DFT results

According to r2SCAN, K2SrZn2S4 in C2/m has an energy of formation of -1.46 eV/atom. At the r2SCAN+SOC level, Cu2CdGeSe2Te2 in Fmm2 shows a density of states within about 0.4 eV of the Fermi level of 0.089 states/eV per atom. According to PBEsol+DMFT, a (11-20)-oriented ScCrAs2 surface in R-3m (3.8 Å slab) has a calculated band gap of 0.00 eV. According to HSE06+D3, CaMgP2Te5Se in P1 has an energy of mixing from CaMgP2Se6 and CaMgP2Te6 in the R3 structure of 5.451 meV/atom. According to r2SCAN+D4, a (11-20)-oriented SrCuO6I surface in P312 (7.7 Å slab) has a work function of 6.06 eV. At the PBEsol level, Cs2SCl4Br2 in I4/mmm shows a bulk modulus of 12 GPa. According to HSE06, the (001) surface of TaAlB in Cmcm (4.6 Å film) has a calculated band gap of 0.00 eV. At the WC level, PdAgZnIn in F-43m shows a calculated band gap of 0.00 eV. According to MEAM (force field), Pt5Cu4 in I4/mmm has a bulk modulus of 201 GPa. At the LDA level, the (11-20) surface of CoCuIn3 in P3m1 (6.6 Å film) shows a work function of 4.44 eV. According to PBEsol, a (11-20)-oriented SrHOBr surface in P6_3mc (6.2 Å slab) has an electron affinity of 1.83 eV. At the rVV10 level, P_{S} (site 4 of 4) in ordered PtS0.8Se0.6Te0.6 in P1 (sublattice concentration 1/8) shows a substitution energy of 0.50 eV. According to LDA, a (0 1 0)-oriented MoPAs surface in Cmc2_1 (22.9 Å slab) (remark: doubtful: it includes the strain energy of another functional's geometry) has a surface energy of 1.37 J/m2. At the SOGGA level, the (100) surface of In2AlSb3 in Pmmn (12.5 Å film) shows a surface energy of 0.53 J/m2. According to Stillinger-Weber (force field), Hg8Zn4Se6TeS5 in Cm has a transverse speed of sound in a polycrystal of 1.797 km/s and an elastic Debye temperature of 204.5 K. At the PBEsol level, a (11-20)-oriented Hf4C2SbAs surface in P-6m2 (5.1 Å slab) shows a work function of 3.94 eV. At the PET-MAD-S 1.6 (machine-learned potential) level, Sc_{Hf} (q = 0) in MgSc2Hf in R-3m (36-atom host supercell, chemical potentials taken from the elemental phases) shows a defect formation energy of 0.14 eV. When undoped NaAsS2 (P21/c) is measured, the band gap is 2.23 eV. At the mBEEF level, V_{Na} (q = 0) in NaAsS2 in Cc (32-site supercell) shows a calculated widest gap near the Fermi level of 1.853 eV and a calculated gap between filled and empty levels of 0.000 eV. At the r2SCAN level, Sn4C2AsSe in Amm2 shows a density of states within about 0.4 eV of the Fermi level of 0.239 states/eV per atom. According to PET-OMAD-S (machine-learned potential), CaGaI3 in C2/m has a volume of 39.1 Å³/atom. At the HSEsol level, a slab cut parallel to the (110) plane of RhCu4Al5 (t_film ≈ 9 Å, surface ∥ parent {310}_cubic, outermost Cu → Co) shows a density of states within about 0.2 eV of the Fermi level of 0.248 states/eV per atom and a spin polarisation near the Fermi level of -2.43 %. At the r2SCAN+rVV10 level, HfVSn2O8 in Immm shows a net moment of 0.08 μB/atom. According to PBEsol, Ga_{Mn} in EuCu3Mn4O12 in Im-3 (sublattice concentration 1/8) (remark: not the ground state) has a substitution energy of 0.01 eV. At the PBEsol level, RuPb2 in I4/mcm shows an energy of formation of 0.25 eV/atom.